Calculated properties

PW91 run on YNbO4 (space group P2/c, no. 13), (001) surface, slab thickness = 5.3 Å finished: calculated band gap = 4.08 eV [measured: bulk YNbO4 (monoclinic fergusonite, C2/c): band gap = 4.55 eV (powder, UV-vis diffuse reflectance)]
PBE+D3 run on Al4AsPS3 (space group P-6m2, no. 187) (remark: doubtful: the cell and its end members may not have kept one structure) finished: energy of mixing from Al4P2S3 and Al4As2S3 in the P-6m2 structure = 17.61 meV/atom